Simulation summary

r2SCAN+rVV10 predicts that orthorhombic GaBaF₅ [P2₁2₁2₁, #19] has a volume of 13.6 Å^3/atom. When it is measured, the volume is 14.02 Å³/atom (diffraction). DFT (r2SCAN) gives PbFCl-type LaSF a volume of 19.1 Å^3/atom. Experimentally, it has a volume of 18.96 Å³/atom (diffraction). DFT (r2SCAN) predicts that cubic BeHg₃Te₄ [P-43m, #215] has a volume of 31.8 Å^3/atom. vdW-DF-cx predicts that C14 Laves phase Li2Ca [P63/mmc] has a volume of 27.8 Å^3/atom. Measurements on it find a volume of 28.97 Å³/atom (diffraction). r2SCAN+rVV10 predicts that tetragonal Ga₂Co₅Mn [I4/mmm, #139] has a volume of 11.5 Å^3/atom. hybrid DFT (HSE06) gives Ra4Zr3TiO12 [P4/mmm] a volume of 14.7 Å^3/atom. DFT (r2SCAN) predicts that orthorhombic Y₅As₄S [Immm, #71] has a volume of 24.0 Å^3/atom. DFT (r2SCAN) predicts that tetragonal TcNb₈ [I4/mmm, #139] has a volume of 17.5 Å^3/atom. r2SCAN+rVV10 predicts that AgCuZrTe3 [C2/m] has a volume of 26.6 Å^3/atom. r2SCANh predicts that hexagonal BaAlBO₃F₂ [P-62c, #190] has a volume of 12.0 Å^3/atom. In experiments on BaAlBO3F2 (P63/m), the volume is 12.12 Å³/atom (diffraction). r2SCAN+rVV10 predicts that orthorhombic La₄O₄S₃ [Amm2, #38] has a volume of 19.8 Å^3/atom. DFT (r2SCAN) gives rhombohedral Al₄InCuS₈ [R3m, #160] a volume of 18.5 Å^3/atom. DFT (r2SCAN) predicts that Ti3Si [P63/mmc] has a volume of 15.4 Å^3/atom. DFT (r2SCAN) gives Ta5W2 [R-3m] a volume of 17.3 Å^3/atom. DFT (r2SCAN) gives orthorhombic Ga₂Co₃Mn [Cmmm, #65] a volume of 11.8 Å^3/atom. DFT (r2SCAN) predicts that cubic Ru₂ZrHf [Fm-3m, #225] has a volume of 17.1 Å^3/atom. r2SCAN+rVV10 predicts that tetragonal SnLa₄Te₃ [I4/mmm, #139] has a volume of 34.2 Å^3/atom. DFT (r2SCAN) predicts that MoPt2-type Pt₂V has a volume of 14.6 Å^3/atom. In experiments on it, the volume is 14.39 Å³/atom (diffraction). r2SCAN+rVV10 predicts that Ba2YGaTe5 [Cmc21] has a volume of 35.4 Å^3/atom. In the lab, Ba2YGaTe5 (Cmc21) shows a volume of 34.73 Å³/atom (153 K, diffraction). r2SCAN+rVV10 gives Au3AsSe4 [Pmn21] a volume of 26.2 Å^3/atom. DFT (PBEsol) gives monoclinic Ag₂SiS₃ [P2₁/c, #14] a volume of 20.5 Å^3/atom. DFT (r2SCAN) predicts that monoclinic HfCs₂Te₃ [C2/c, #15] has a volume of 45.6 Å^3/atom. r2SCAN+U predicts that rhombohedral TiScO₃ [R-3, #148] has a volume of 11.2 Å^3/atom. DFT (r2SCAN) predicts that rhombohedral TaZr₃C₃N [R3m, #160] has a volume of 12.3 Å^3/atom.